Simulation summary

| compound | space group | system | method | remark | result | experiment |
|---|---|---|---|---|---|---|
| WAsBr | P-6m2, #187 | - | DFT (r2SCAN) | - | density of states within about 0.2 eV of the Fermi level 0.685 states/eV per atom | - |
| ZrGa2-type TiAl₂ | - | - | DFT (PBEsol) | - | density of states within about 0.2 eV of the Fermi level 0.436 states/eV per atom | - |
| intermetallic RuCo₄Ni₂ | Cm, #8 | ε_biax = -0.8% in the (010) plane | DFT (PBEsol) | - | density of states within about 0.2 eV of the Fermi level 1.336 states/eV per atom; spin polarisation near the Fermi level -26.55 %; largest spin moment on one atom 1.542 μB; energy relative to the unstrained cell 2.078 meV/atom; mean in-plane stress, positive in tension -3.530 GPa | - |
| intermetallic CoFe | P-6m2, #187 | - | DFT (PBEsol) | - | density of states within about 0.2 eV of the Fermi level 1.697 states/eV per atom; mean Fermi velocity 2.593 10⁵ m/s; Drude plasma energy (mean over directions) 6.205 eV; Drude plasma energy (in the basal plane) 6.322 eV; Drude plasma energy (along c) 5.963 eV; resistivity times mean free path, ρλ (mean over directions) 4.155 10⁻¹⁶ Ω m² | - |
| Cu₂CdSnO₄ (copper cadmium tin oxide) | P-3m1, #164 | pressure: 4 GPa | PBE+U+D3(BJ) | - | density of states within about 0.2 eV of the Fermi level 0.523 states/eV per atom; largest spin moment on one atom 0.003 μB | - |
| Fe₂PdNiB₄ (iron palladium nickel boride) | Pm, #6 | - | DFT-LDA | doubtful | density of states within about 0.2 eV of the Fermi level 0.324 states/eV per atom | - |
| CoPdGe (cobalt palladium germanide) | P-62m, #189 | using the IrPdGe cell parameters | DFT (PBE) | - | density of states within about 0.2 eV of the Fermi level 0.916 states/eV per atom; spin polarisation near the Fermi level -64.36 %; largest spin moment on one atom 1.090 μB | - |
| WReS₃Te | - | isolated sheet | DFT (PBEsol) | - | density of states within about 0.2 eV of the Fermi level 0.524 states/eV per atom | - |
| fcc Ta | - | - | DFT (PBE) | - | density of states within about 0.2 eV of the Fermi level 1.226 states/eV per atom; mean Fermi velocity 5.523 10⁵ m/s; energy relative to the P42/mnm structure 243.1 meV/atom | - |
| Heusler Ru₂FeSn | - | ε_biax = +2.4% in the (001) plane | LAK | - | density of states within about 0.2 eV of the Fermi level 0.415 states/eV per atom; mean Fermi velocity 5.217 10⁵ m/s; spin polarisation near the Fermi level -4.68 %; largest spin moment on one atom 3.375 μB | Ru2FeSn (Fm-3m): ordered moment 3.16 μB (for Fe, at 15 K, by neutron diffraction, on a powder) |
| GeSiCSn | Cm, #8 | - | DFT (PBE) | - | density of states within about 0.2 eV of the Fermi level 0.306 states/eV per atom | - |
| TiNbSi4 | Amm2 | - | DFT (PBE) | - | density of states within about 0.2 eV of the Fermi level 0.441 states/eV per atom | - |
| hexagonal close-packed Al | - | - | revTPSS | - | density of states within about 0.2 eV of the Fermi level 0.408 states/eV per atom; mean Fermi velocity 14.90 10⁵ m/s | - |
| intermetallic AgIn | P-6m2, #187 | ε_biax = +3% in the (0001) plane | WC+SOC | - | density of states within about 0.2 eV of the Fermi level 0.307 states/eV per atom; mean Fermi velocity 11.24 10⁵ m/s | - |
| SnMoS2Se2 | Cm | - | DFT-LDA | - | density of states within about 0.2 eV of the Fermi level 0.354 states/eV per atom | - |
| InAl₃N₃As | P3m1, #156 | ε_biax = +3% in the (0001) plane | DFT (PBE) | - | density of states within about 0.2 eV of the Fermi level 0.113 states/eV per atom | - |
| YCI | - | sheet, +2.25% uniaxial strain along a shortest lattice vector, other dimensions held | DFT (PBEsol) | - | density of states within about 0.2 eV of the Fermi level 0.268 states/eV per atom; energy relative to the unstrained cell 3.016 meV/atom; uniaxial stress, positive in tension 2.213 N/m | - |
| B₂NP | P-3m1, #164 | - | rev-vdW-DF2 | - | density of states within about 0.2 eV of the Fermi level 0.288 states/eV per atom; mean Fermi velocity 9.725 10⁵ m/s | - |
| alpha-Ti | P63/mmc | - | DFT (PBE) | - | density of states within about 0.2 eV of the Fermi level 1.092 states/eV per atom; mean Fermi velocity 2.717 10⁵ m/s; energy relative to the bcc structure -110.4 meV/atom | - |
| NbMoS₄ (niobium molybdenum sulfide) | Pm, #6 | - | GFN1-xTB (tight binding) | - | density of states within about 0.2 eV of the Fermi level 0.786 states/eV per atom | - |
| intermetallic Li₂TiTa | Pmm2, #25 | using the Li₂ScTa cell parameters | RPBE | - | density of states within about 0.2 eV of the Fermi level 0.729 states/eV per atom; mean Fermi velocity 3.453 10⁵ m/s | - |
| Nb2MoReSeS7 | - | sheet, +3% biaxial strain in its plane | DFT (PBEsol) | - | density of states within about 0.2 eV of the Fermi level 0.233 states/eV per atom; energy relative to the unstrained cell 24.31 meV/atom; mean in-plane stress, positive in tension 4.166 N/m | - |
| CoNiGeSi | P2₁, #4 | - | revPBE | - | density of states within about 0.2 eV of the Fermi level 0.469 states/eV per atom | - |
| NaBaSnBiO6 | F-43m | - | DFT (PBEsol) | doubtful | density of states within about 0.2 eV of the Fermi level 0.167 states/eV per atom | - |
| intermetallic Ni₂AuSn | P4/mmm, #123 | (001) in-plane biaxial strain of +3.6%, no out-of-plane cell relaxation | DFT (r2SCAN) | - | density of states within about 0.2 eV of the Fermi level 0.572 states/eV per atom; mean Fermi velocity 3.935 10⁵ m/s; energy relative to the unstrained cell 36.44 meV/atom; mean in-plane stress, positive in tension 10.09 GPa | - |
| ordered In₀.₈Ga₀.₂As₀.₂Sb₀.₈ | R3m, #160 | - | vdW-DF-cx | - | density of states within about 0.2 eV of the Fermi level 0.035 states/eV per atom | - |
| intermetallic TaAl₂ | Cmmm, #65 | - | DFT (PBE) | - | density of states within about 0.2 eV of the Fermi level 0.457 states/eV per atom | - |
| WTiSSe₃ | P3m1, #156 | - | r2SCAN+D3(BJ) | - | density of states within about 0.2 eV of the Fermi level 0.313 states/eV per atom | - |
| VSnS₄ (vanadium tin sulfide) | P2/m, #10 | - | PBE+D3(BJ) | - | density of states within about 0.2 eV of the Fermi level 0.446 states/eV per atom; spin polarisation near the Fermi level 58.80 %; largest spin moment on one atom 0.798 μB | - |
| CuIn₂GeO₆ | P-6m2, #187 | - | DFT-LDA | - | density of states within about 0.2 eV of the Fermi level 0.509 states/eV per atom; largest spin moment on one atom 0.000 μB | - |
| L12 Fe3Pt | Pm-3m | - | DFT (PBE) | - | density of states within about 0.2 eV of the Fermi level 1.107 states/eV per atom; mean Fermi velocity 2.898 10⁵ m/s; spin polarisation near the Fermi level -63.44 %; largest spin moment on one atom 2.729 μB | ordered moment 2.7 μB (for Fe) |
| PbHgSeTe | R3m, #160 | pressure: 1.5 GPa | DFT-LDA | - | density of states within about 0.2 eV of the Fermi level 0.295 states/eV per atom; mean Fermi velocity 6.670 10⁵ m/s | - |